{"formula": "Zn3CuNi2 (110) surface", "sg": "P4/mmm, No. 123", "case": "7.6 Å thick", "xc": "PW91", "remark": "doubtful: it includes the strain energy of another functional's geometry", "surface energy [J m-2]": 1.38}
{"formula": "AlN (10-10) surface", "case": "10.8 Å thick", "xc": "DFT (r2SCAN)", "E_vac − E_VBM [eV]": 5.82, "observed": "AlN (P63mc): ionisation energy 9.5 eV (air-exposed epitaxial film, unchanged after sputter and anneal, synchrotron ARUPS)"}
{"formula": "Li4TiZr3", "sg": "I4mm, No. 107", "xc": "DFT-PBEsol", "electronic density of states near the Fermi level (within about 0.4 eV) [states/eV per atom]": 0.818, "E_mix (ref. ZrLi and TiLi, both P4/nmm) [meV per atom]": 14.21}
{"formula": "MoW2Ta (010) surface", "sg": "Cmm2, No. 35", "case": "6.8 Å thick", "xc": "DFT (r2SCAN)", "work function φ [eV]": 4.83}
{"formula": "Mo2SSe2Te", "sg": "P3m1, No. 156", "case": "Te-site Cl (Cl_Te), (0001)-oriented, in-plane biaxial strain of +1.6%, 1 of 4 sites doped", "xc": "PET-MAD-S 1.6+D3(BJ) (machine-learned potential)", "substitution energy E_sub [eV]": -0.66}
{"formula": "WTaS3Te", "sg": "P3m1, No. 156", "xc": "optB88-vdW", "electronic density of states near the Fermi level (within about 0.4 eV) [states/eV per atom]": 0.379}
{"formula": "Cu4RbS3", "sg": "P4/mmm, No. 123", "case": "S-site P (P_S) (8-fold site), 1/12 substitution", "xc": "MACE-MPA-0 (machine-learned potential)", "substitution energy E_sub [eV]": -0.25}
{"formula": "CuMg3O4", "sg": "Pm-3m, No. 221", "case": "Cu-site Au (Au_Cu), 1/4 substitution", "xc": "vdW-DF-C09", "remark": "doubtful: it includes the strain energy of another functional's geometry", "substitution energy E_sub [eV]": 2.39}
{"formula": "O3-TiNaO2 (11-20) surface", "case": "9.0 Å thick", "xc": "DFT-PBE", "surface energy [J m-2]": 0.98}
{"formula": "TiO2-II", "xc": "SevenNet-0 (machine-learned potential)", "volume per atom [Å3/atom]": 10.5, "observed": "TiO2 (P42/mnm): volume 10.39 Å³/atom (300 K, diffraction)"}
{"formula": "SnZnLi3", "sg": "R3m, No. 160", "xc": "SevenNet-0 (machine-learned potential)", "Voigt–Reuss–Hill shear modulus [GPa]": 8.94, "E_VRH [GPa]": 24.84, "C11 [GPa]": 65.95, "C12 [GPa]": 32.70, "C13 [GPa]": 20.42, "C33 [GPa]": 59.15}
{"formula": "MnFe", "sg": "Pm-3m, No. 221", "xc": "DFT (r2SCAN)", "formation enthalpy [eV atom⁻¹]": 0.24}
{"formula": "InGaN2", "sg": "P-4m2", "xc": "AM05", "volume per atom [Å3/atom]": 13.3}
{"formula": "ZnBa2TeO6", "sg": "Fm-3m, No. 225", "xc": "DFT-PBEsol", "lattice constant a [Å]": 8.115, "calculated density [g/cm³]": 7.005, "average nearest-neighbour interatomic distance [Å]": 2.144, "mean separation ⟨d⟩ between barium and its 12 closest neighbors [Å]": 2.870}
{"formula": "Ga4AlP5", "sg": "I-4m2", "case": "(100) surface, 5.8 Å film", "xc": "MACE-MPA-0+D3(BJ) (machine-learned potential)", "surface energy [J m-2]": 1.02}
{"formula": "Te11Se (001) surface", "sg": "C2, No. 5", "case": "5.9 Å thick", "xc": "DFT (LDA)", "E_vac − E_VBM [eV]": 5.53}